1. Ruddlesden-Popper Sr2HfO4 in I4/mmm, -0.8% biaxial strain in the (100) plane: DFT-PBE cell volume per atom 15.3 Å3/atom
2. Cu2NiSn in Amm2, +1.2% uniaxial strain along [010]: SevenNet-0 (machine-learned potential) cell volume per atom 13.8 Å3/atom; vs measured: unstrained Cu2NiSn (Fm-3m): volume = 13.26 Å³/atom (diffraction)
3. HfTa2Nb2N5 in R3m: DFT-r2SCAN cell volume per atom 10.9 Å3/atom
4. Pb3Si5 in Pmm2, (001) in-plane biaxial strain of +1%: PET-OMat-S (machine-learned potential) cell volume per atom 27.7 Å3/atom
5. WAl3 in I4/mmm: DFT-PBEsol cell volume per atom 15.0 Å3/atom
6. InSb in Cmcm: DFT-PBEsol cell volume per atom 27.0 Å3/atom; vs measured: InSb (F-43m): volume = 34.12 Å³/atom (diffraction)
7. Al2PSb in P4/mmm, pressure: 6 GPa: DFT-PBEsol cell volume per atom 18.6 Å3/atom
8. InCu3O2 in R-3m, (0001) in-plane biaxial strain of +1.2%: DFT-r2SCAN cell volume per atom 15.9 Å3/atom
9. MgCdCu2O4 in Pm, Pm order with 62% unlike pairs: PET-OMat-S (machine-learned potential) cell volume per atom 12.8 Å3/atom
10. In3Al3P2As4 in Cm, (010) in-plane biaxial strain of +1.6%: PET-OMat-S (machine-learned potential) cell volume per atom 25.9 Å3/atom
11. Pb5CdTe6 in C2/m, uniaxial strain ε = +1.5% along [010]: GFN1-xTB (tight binding) cell volume per atom 30.2 Å3/atom
12. InGaO3 in R-3, (0001) in-plane biaxial strain of -0.8%: DFT-PBEsol cell volume per atom 11.1 Å3/atom; vs measured: unstrained InGaO3 (P63/mmc): volume = 11.42 Å³/atom (diffraction)
13. CaMgZn4As4 in P2/m: PBEsol+D3(BJ) cell volume per atom 18.9 Å3/atom
14. Zr2Ag in I4/mmm, -1% uniaxial strain along [100]: MEAM (force field) cell volume per atom 21.2 Å3/atom; vs measured: unstrained Zr2Ag (I4/mmm): volume = 21.08 Å³/atom (diffraction)
15. InAlPSb in R3m, -2% biaxial strain in the (0001) plane: DFT-PBE cell volume per atom 27.4 Å3/atom
16. Zn4TeSe3 in R3m: optB88-vdW cell volume per atom 24.7 Å3/atom
17. SnSi3Ge4 in Amm2, pressure: 4 GPa: DFT-PBE cell volume per atom 22.6 Å3/atom
18. Mg2ZnO3 in P-3m1, uniaxial strain ε = -0.5% along [0001]: PBEsol+D3(BJ) cell volume per atom 9.2 Å3/atom
19. SnGe2 in C2/m, +3% biaxial strain in the (001) plane: DFT-PBEsol cell volume per atom 27.6 Å3/atom
20. Ta2WCN2 in P3m1: SevenNet-l3i5 (machine-learned potential) cell volume per atom 10.8 Å3/atom
21. Ni2B in I4/mcm: DFT-PBE cell volume per atom 8.8 Å3/atom; vs measured: volume = 8.82 Å³/atom (diffraction)
22. BaMg2Sb2 in P-3m1: MACE-MPA-0 (machine-learned potential) cell volume per atom 32.7 Å3/atom; vs measured: volume = 31.92 Å³/atom (diffraction)
23. Ti2HfCN2 in P3m1: PET-OMAD-S (machine-learned potential) cell volume per atom 10.3 Å3/atom
24. LaBiAl2O6 in P42/mcm, +1.5% uniaxial strain along [100]: PET-OMat-S+D3(BJ) (machine-learned potential) cell volume per atom 10.9 Å3/atom
25. SnSi5C6 in P3m1: DFT-PBEsol cell volume per atom 11.2 Å3/atom
26. CdZn2Se3 in P3m1, +1% uniaxial strain along [11-20]: Stillinger-Weber (force field) cell volume per atom 24.4 Å3/atom
27. Pb6S5Se in C2/m, -1.5% biaxial strain in the (100) plane: DFT-PBEsol cell volume per atom 25.7 Å3/atom
28. wurtzite InP in P63mc, (11-20) in-plane biaxial strain of -2%: GFN1-xTB (tight binding) cell volume per atom 26.2 Å3/atom; vs measured: unstrained InP (F-43m): volume = 25.27 Å³/atom (diffraction)
29. NiSe in Fm-3m: DFT-PBEsol cell volume per atom 14.7 Å3/atom; vs measured: NiSe (P63/mmc): volume = 15.55 Å³/atom (diffraction)
30. half-Heusler TiCoSb in F-43m, +2.4% biaxial strain in the (111) plane: PET-OMat-S (machine-learned potential) cell volume per atom 17.5 Å3/atom
31. GeSi3C3Sn in Pm, pressure: 2.5 GPa: DFT (LDA) cell volume per atom 13.4 Å3/atom
32. Y3Sc2In3N8 in Cm, (010) in-plane biaxial strain of +3%: DFT-r2SCAN cell volume per atom 13.7 Å3/atom